| crystal | space group | case | functional | volume [Å³ per atom] | expt. |
|---|---|---|---|---|---|
| NbMnIrNi | Pmm2, orthorhombic | - | MACE-MPA-0 (machine-learned potential) | 14.3 | - |
| Ca3In2As4 | Pnnm, orthorhombic | (010) biaxial strain, ε = +3% | MACE-MPA-0 (machine-learned potential) | 27.7 | - |
| ordered In0.75Ga0.25N | P3m1, trigonal | (0001) biaxial strain, ε = +1.5% | DFT-r2SCAN | 14.9 | - |
| potassium calcium iodide (KCaI3) | P4/mbm, tetragonal | - | DFT-PBE | 44.8 | - |
| TiMoAl2 | Pmmm, orthorhombic | - | DFT-PBE | 15.7 | - |
| Cu6Ir3Pt | P-6m2, hexagonal | - | PBE+D3(BJ)-ATM | 13.1 | - |
| rutile magnesium fluoride | - | +1.6% [110] uniaxial strain | DFT-PBE | 11.4 | unstrained MgF2 (P42/mnm): volume = 10.88 Å³/atom (diffraction) |
| sodium antimonide (Na3Sb) | Pmm2, orthorhombic | +1.6% [010] uniaxial strain | DFT-r2SCAN | 28.5 | unstrained Na3Sb (P63/mmc): volume = 29.48 Å³/atom (diffraction) |
| Rb2PtC2 | P-3m1, trigonal | - | PET-OMat-S (machine-learned potential) | 27.1 | volume = 26.08 Å³/atom (diffraction) |
| AlB3N2P2 | P3m1, trigonal | (0001) biaxial strain, ε = +1.2% | r²SCAN+D3(BJ) | 11.1 | - |
| TaMoCo3Ni3 | Pm, monoclinic | (001) biaxial strain, ε = -0.75% | EAM (force field) | 12.1 | - |
| 1T-HfS2 | P-3m1 | - | optB88-vdW | 22.3 | - |
| AuPd3 | R-3m, rhombohedral | - | DFT-PBE | 16.0 | - |
| TaV2MoCN3 | P3m1, trigonal | (0001) biaxial strain, ε = -2.4% | DFT-PBE | 9.4 | - |
| CuPt2Al | P3m1, trigonal | pressurized to 10 GPa | EAM (force field) | 13.6 | - |
| potassium niobate (KNbO3) | Amm2, orthorhombic | - | DFT-PBEsol | 12.8 | volume = 12.94 Å³/atom (diffraction) |
| potassium triselenide (K2Se3) | Cmc21, orthorhombic | - | DFT-PBE | 31.6 | volume = 30.89 Å³/atom (diffraction) |
| rock-salt rubidium chloride | Fm-3m, cubic | pressurized to 4.5 GPa | MACE-MPA-0 (machine-learned potential) | 30.7 | RbCl (Fm-3m) at ambient pressure: volume = 35.60 Å³/atom (diffraction) |
| KBiHf2O6 | Pmm2, orthorhombic | pressurized to 7.5 GPa | MACE-MPA-0 (machine-learned potential) | 13.8 | - |
| hexagonal lanthanum oxide | - | (0001) biaxial strain, ε = -1.5% | DFT-r2SCAN | 16.2 | unstrained La2O3 (Ia-3): volume = 18.62 Å³/atom (diffraction) |
| LiAsO3 | R-3c | +1% biaxial strain in the (0001) plane | SevenNet-0 (machine-learned potential) | 11.9 | unstrained LiAsO3 (R-3): volume = 9.48 Å³/atom (diffraction) |
| CoNi2O3 | P-3m1, trigonal | - | DFT-PBE | 9.5 | - |
| Cs2AgLaCl6 | Fm-3m | - | DFT-PBE | 34.1 | - |
| AlB3N4 | C2/m, monoclinic | pressurized to 6 GPa | GFN1-xTB (tight binding) | 9.1 | - |
| LuBi2O4Cl | P4/mmm, tetragonal | - | MACE-MPA-0 (machine-learned potential) | 16.9 | volume = 16.18 Å³/atom (diffraction) |
| ordered W0.5Mo0.5O3 | P4mm, tetragonal | (001) biaxial strain, ε = +1% | DFT-PBE | 14.6 | - |
| Li2BiSbS4 | Pmma | - | SevenNet-l3i5 (machine-learned potential) | 21.9 | - |
| AlNbO4 | P21 | - | MACE-MPA-0 (machine-learned potential) | 10.2 | - |
| LiAgB2Si2 | P-3m1 | at 3 GPa | PET-OMAD-S (machine-learned potential) | 12.7 | - |
| Mn6Rh7Ga16 | Fm-3m, cubic | - | DFT-PBE | 15.5 | - |
| Ga3InO6 | Cm | at 5 GPa | GFN1-xTB (tight binding) | 11.4 | - |
| ordered TiSi0.25Ge0.75 | Pmm2, orthorhombic | - | DFT-PBE | 18.0 | - |